rhombohedral InAl2GaO6 in R3, No. 146
functional: DFT (PBE)
volume: 10.0 Å³ per atom

Hf2InC MAX phase
functional: MACE-MPA-0 (machine-learned potential)
volume: 17.7 Å³ per atom

monoclinic Cd2MgZnTe4 in C2, No. 5
functional: PET-OMat-S (machine-learned potential)
volume: 34.1 Å³ per atom

cubic Sr2CrReO6 in Fm-3m, No. 225, (110) plane strained biaxially by +1.2%
functional: DFT (PBEsol)
remark: doubtful
volume: 11.7 Å³ per atom

monoclinic Cr2F5 in C2/c, No. 15, treated as non-magnetic
functional: DFT (PBE)
volume: 12.1 Å³ per atom
observed: Cr2F5 (C2/c): volume = 12.85 Å³/atom (diffraction)

In4Ga2PAs5 in P3m1, at 4.5 GPa
functional: DFT-LDA
volume: 23.9 Å³ per atom

CuAu-ordered GaAlN2 in P-4m2, No. 115
functional: PBE+D3(BJ)
volume: 11.0 Å³ per atom

trigonal S in P3_221, No. 154
functional: PET-MAD-S 1.6+D3(BJ) (machine-learned potential)
volume: 24.0 Å³ per atom
observed: S (Fddd): volume = 25.76 Å³/atom (298 K, diffraction)

MnCoGa2 in I4/mmm, -0.75% uniaxial strain along [001]
functional: DFT (PBEsol)
volume: 12.4 Å³ per atom
observed: unstrained MnCoGa2 (Fm-3m): volume = 12.47 Å³/atom (diffraction)

hexagonal Li2MnV3O8 in P6_3mc, No. 186
functional: DFT (PBE)
volume: 10.0 Å³ per atom

trigonal Sc3AlIn2N6 in P31m, No. 157
functional: PET-OMat-S (machine-learned potential)
volume: 14.2 Å³ per atom

body-centered cubic V
functional: r2SCAN meta-GGA
volume: 13.3 Å³ per atom
observed: volume = 13.89 Å³/atom (diffraction)